Simulation summary

wurtzite mercury telluride(10-10) (thickness t = 8.0 Å) was studied in PBEsol, where its surface energy γ equals 0.1 J/m2.
Hg4Se3S in P-43m was studied in LDA, where its volume per atom equals 27 Å³ per atom.
The (010) surface of Th2SiGe in Pmc21 (17.6 Å film) was studied in PBEsol, where its surface energy γ equals 1.6 J/m2.
Within r²SCAN, Al substituting for Se in K2CdSe2O6 in R-3m (1 in 8) is found to have a theoretical widest band gap in the vicinity of the Fermi level of 3.905 eV and a theoretical electronic gap between occupied and empty levels of 0.228 eV. Experimentally, undoped K2CdSe2O6 (R-3m) has a band gap of 4.77 eV (powder, UV-vis diffuse reflectance).
thallium tetrafluoroaluminate in I4/mcm, no. 140 was studied in PBEsol, where its a equals 5.068 angstrom. As measured, it has a = 5.142, c = 12.807 Å (diffraction).
A (100) slab of manganese aluminum germanide (ca. 8 Å thick, outermost manganese exchanged for chromium) was studied in PBEsol, where its ⟨d_NN⟩ equals 2.482 angstrom, its out-of-plane distance between the outermost atoms equals 6.090 angstrom and its d_NN between a substituted site and the rest of the film equals 2.448 angstrom.
A Cl substitutional on N (next to 5 Hf and 1 Zr) in HfZrN2 in P4/nmm, no. 129 (1/16 substitution) was studied in PBE (remark: doubtful: it includes the strain energy of another functional's geometry), where its energy of substitution equals 4.8 eV.
The (100) surface of ZrTa2 in I4/mmm (8.4 Å film) was studied in EAM (force field), where its surface energy γ equals 2.1 J/m2.
A two-dimensional structure of ZnTiO2Cl2 was studied in HSE06 (remark: doubtful), where its ionization potential (IP) equals 8.4 eV.
An In substitutional on Mo in TiMoTe4 in P-6m2, no. 187 (1/4 substitution) was studied in rev-vdW-DF2, where its electronic density of states near the Fermi level (within about 0.4 eV) equals 0.702 states/eV per atom.
Within PBEsol, W6C5 in C2/m, no. 12 is found to have a ΔE_f of 0.1 eV atom⁻¹.
Within r2SCAN+rVV10, Cu2ClBr in P42cm, no. 101 is found to have a theoretical widest band gap in the vicinity of the Fermi level of 2.287 eV and a theoretical electronic gap between occupied and empty levels of 2.287 eV.
Within optB88-vdW, IrPtGeSi in Pmn21, no. 31 (remark: doubtful: it includes the strain energy of another functional's geometry) is found to have a ΔE_f of -0.5 eV atom⁻¹.
A Sb substitutional on S (next to 1 Hf and 2 Sn) in HfSnS4 in Imma, no. 74 (1/16 substitution) was studied in PET-OMat-S+D3(BJ) (machine-learned potential), where its energy of substitution equals 1.8 eV.
Within PBE, Hg3S2Se(100) in I-4m2, no. 119 (thickness t = 8.4 Å) is found to have an electron affinity χ of 4.7 eV.
Within MACE-MPA-0 (machine-learned potential), NbWMo(100) in Fmm2, no. 42 (thickness t = 4.8 Å) is found to have a surface energy γ of 3.1 J/m2.
YAl3P4 in Cm, no. 8 was studied in vdW-DF-C09, where its reciprocal of the direction-averaged inverse hole effective mass equals 1.103 m_0.
TaNbP2(11-20) in P-6m2, no. 187 (thickness t = 8.2 Å) was studied in PBE (remark: doubtful: it includes the strain energy of another functional's geometry), where its surface energy γ equals 2.5 J/m2.
BaSr in Pm-3m, no. 221 was studied in PET-MAD-S 1.6 (machine-learned potential), where its modulus of rigidity (Hill average) equals 3.40 GPa, its E_Hill equals 8.79 GPa, its alloy formation energy referenced to the Im-3m phases of strontium and barium equals 5.525 meV atom⁻¹, its ν_VRH equals 0.295, its polycrystalline P-wave velocity equals 1.931 km s⁻¹ and its transverse elastic wave velocity in the polycrystal equals 1.042 km s⁻¹.
Within EAM (force field), cobalt(001) in Fm-3m, no. 225 (thickness t = 3.5 Å) is found to have a surface energy γ of 3.5 J/m2. In experiments on Co (Fm-3m), the mean surface energy is 1.95 J/m² (solid at melting point).
Within SevenNet-0 (machine-learned potential), a Pt substitutional on Ni in CoNiSi4 in P4/mmm, no. 123 (1/4 substitution) is found to have an energy of substitution of -0.1 eV.
Within r²SCAN, a two-dimensional structure of tetragonal lead(II) oxide (1 layer thick) (remark: doubtful: it includes the strain energy of another functional's geometry) is found to have a ΔE_f of -1.2 eV atom⁻¹.
CdHgAsI(11-20) in R3m, no. 160 (thickness t = 6.9 Å) was studied in PBE, where its ⟨d_NN⟩ equals 2.619 angstrom, its height difference between the highest and lowest nuclei in the film equals 5.160 angstrom and its closest atom–atom distance equals 2.513 angstrom.
A neutral Y monovacancy in YSc2InN4 in R3m, no. 160 (32-atom cell, μ_i = μ_i(pure element)) was studied in MACE-MPA-0 (machine-learned potential), where its formation energy E_f equals 5.8 eV.
Within PBEsol, a neutral P monovacancy in Ta2AsP in P-6m2, no. 187 (36-atom supercell) is found to have an electronic density of states near the Fermi level (within about 0.4 eV) of 0.271 states/eV per atom.
TiWRu2(110) in P4/mmm, no. 123 (thickness t = 12.5 Å) was studied in PBEsol, where its electronic density of states near the Fermi level (within about 0.2 eV) equals 0.842 states/eV per atom.
Within PBE, nickel(111) (thickness t = 22.3 Å) is found to have a ⟨d_NN⟩ of 2.479 angstrom, a height difference between the highest and lowest nuclei in the film of 20.25 angstrom and a closest atom–atom distance of 2.465 angstrom.
Within r²SCAN, the (110) surface of Ru2FeSn in Fm-3m (4.3 Å film) is found to have a total magnetic moment per atom of 1.2 μB/atom.
A neutral Hf-on-W antisite defect in C15 HfW2 in Fd-3m, no. 227 (24-atom supercell) was studied in PBEsol, where its electronic density of states near the Fermi level (within about 0.4 eV) equals 0.511 states/eV per atom.
A two-dimensional structure of Mo2SSe3 in P2/m, no. 10 (2 ML) was studied in PBE, where its theoretical direct band gap equals 1.335 eV.
Within LDA, the (11-20) surface of CuPt-ordered InGaAs2 in R3m (8.4 Å film) is found to have an ionization potential (IP) of 5.1 eV.
A (11-20) slab of Li3InGa (ca. 9 Å thick, outermost indium exchanged for aluminum) was studied in RPBE, where its work function φ equals 3.7 eV.